compound  symmetry  case  method  remark  result  expt.
Ga₄SiC₄  #186  same cell size and shape as Al₄SiC₄  r2SCAN  -  mean distance to the nearest neighbour 1.927 Å; mean distance from the Ga site to its first shell of neighbours 2.031 Å  -
VMo₅  #65  -  r2SCAN  -  computed band gap 0.00 eV  -
La₂NiVO₆  #148  under 1.5 GPa pressure  r2SCAN  -  lattice constant a 5.530 Å; lattice constant c 13.27 Å; density 6.855 g/cm³; mean distance to the nearest neighbour 2.027 Å; shortest distance from O to its first shell of neighbours 1.919 Å; longest distance from O to its first shell of neighbours 2.032 Å  -
β-manganese(IV) oxide  #136  (001) in-plane biaxial strain of +1.5%  HISS  -  computed smallest direct gap 2.358 eV; largest spin moment on one atom 2.581 μB  unstrained MnO2 (P42/mnm): band gap 0.26 eV (powder); unstrained MnO2 (rutile, P42/mnm): ordered moment 2.34 μB (for Mn, neutron scattering)
KLiCrO₄  #82  (001) in-plane biaxial strain of +2%  MGGAC  -  computed smallest direct gap 3.562 eV  -
CdAuP  #194  -  r2SCAN  -  formation energy 0.10 eV/atom  -
ScB₃N₄  #38  Imm2 ordering  HSE06+BSE  -  binding energy of the lowest direct exciton 0.421 eV; energy of the lowest bright exciton 1.426 eV; onset of strong absorption (10 per μm) 1.335 eV  -
BiSbTe₃  -  freestanding sheet, +4% uniaxial strain along the shortest lattice vector, other dimensions fixed  PBEsol  -  computed band gap 0.50 eV  -
Nb₆NiPt  #200  -  PBEsol  -  Poisson's ratio (Hill average) 0.317; longitudinal speed of sound in a polycrystal 5.650 km/s; transverse speed of sound in a polycrystal 2.922 km/s; elastic Debye temperature 383.0 K  -
Fe7Ru  Fm-3m  -  r²SCAN+rVV10  -  volume 12.4 Å³/atom  -
C₁₀H₄Cl₂N₂S  #2  under 3 GPa pressure  B1WC  -  computed smallest direct gap 2.167 eV  -
Hf₄PbC₂Se  #187  -  r2SCAN  -  formation energy -1.04 eV/atom  -
CaFeIrGe₂  #119  -  HISS  -  net magnetic moment 0.43 μB/atom  -
Cr2Ru3Rh3Cd4  Pmmm  -  r2SCAN  doubtful  density of states within about 0.4 eV of the Fermi level 0.852 states/eV per atom; spin polarisation near the Fermi level 10.84 %; largest spin moment on one atom 1.942 μB  -
C10Br8N2  P21/c  at 1 GPa  r²SCAN+D3(BJ)  -  lattice constant a 5.904 Å; lattice constant b 10.44 Å; lattice constant c 12.46 Å; density 3.407 g/cm³; mean distance to the nearest neighbour 1.580 Å; shortest distance from N to its first shell of neighbours 1.174 Å  -
MnWN₂  #194  -  PBEsol  -  formation energy -0.52 eV/atom  -